First-principles data

## cesium lithium chloride (CsLi₂Cl₃) (P4̄m2, #115)
r2SCAN-L results
remark: doubtful
hole effective mass (harmonic mean over directions): 2.282 m_0

## indium gallium aluminum arsenide (In₄Ga₃AlAs₈) (P4̄m2, #115), under uniaxial strain of -1.5% in the [110] direction
DFT-PBEsol results
atomic volume: 25.3 Å3/atom

## ordered W₀.₇₅Mo₀.₂₅O₃ (I4mm, #107)
DFT (r2SCAN) results
ΔEf: -2.25 eV/atom

## oP10-FeB₄, (001) plane strained biaxially by +3%, remaining dimensions unchanged
r2SCAN+rVV10 results
DOS near EF (about ±0.2 eV): 0.383 states/eV per atom

## lithium zirconium rhodium germanide (LiZrRhGe) (F4̄3m, #216)
hybrid DFT (HSE06) results
atomic volume: 14.9 Å3/atom

## Pb3CdSeTe3 (Cm), at 2 GPa
PET-OMat-S (machine-learned potential) results
atomic volume: 31.0 Å3/atom

## α-WB, under biaxial strain of +1% in the (110) plane
DFT-PBEsol results
theoretical energy band gap: 0.00 eV
experimental value: unstrained WB (I41/amd): band gap = 0 eV (a metal, no gap)

## BaAgIn6 (P4/mmm)
PET-OMAD-S (machine-learned potential) results
ΔEf: -0.25 eV/atom

## GaInPAs (Pmm2, #25), under biaxial strain of -1.6% in the (001) plane
hybrid DFT (HSE06) results
theoretical energy band gap: 1.18 eV

## Mn2CuPd6 (Fmmm)
DFT-PBEsol results
density: 10.71 g/cm^3
average nearest-neighbour interatomic distance: 2.603 angstrom
lattice parameter a: 3.909 angstrom
unit-cell parameter b: 10.98 angstrom
lattice parameter c: 11.73 angstrom
mean distance d_avg of the 12 nearest atoms from the Cu site: 2.658 angstrom

## intermetallic Pt₂AgSn₄ (R3̄m, #166)
PET-MAD-S 1.6 (machine-learned potential) results
frequency of the lowest Γ-point optical mode (negative values denote imaginary frequencies): 46.33 cm⁻¹

## silver sulfide (AgS) (C2/c, #15)
BEEF-vdW results
DOS near EF (about ±0.4 eV): 0.428 states/eV per atom

## intermetallic Pd₄Ag₅ (Immm, #71)
DFT-PBEsol results
atomic volume: 15.6 Å3/atom

## Cd4ZnS3Te2 (Cm)
DFT-PBEsol results
remark: doubtful
hole effective mass (harmonic mean over directions): 0.194 m_0

## tantalum niobium carbide (Ta₂Nb₂C₅) (Cm, #8), under biaxial strain of +2.4% in the (001) plane
TM results
theoretical energy band gap: 0.00 eV

## tungsten vanadium oxide (WV₂O₆) (C2, #5)
DFT-PBEsol results
remark: not the ground state
DOS near EF (about ±0.2 eV): 0.411 states/eV per atom
spin polarization near the Fermi level: 56.94 %
largest local spin magnetic moment μ_spin: 1.277 μ_B
experimental value: WV2O6 (P42/mnm): ordered moment = 0.9 μB (for V, neutron powder diffraction)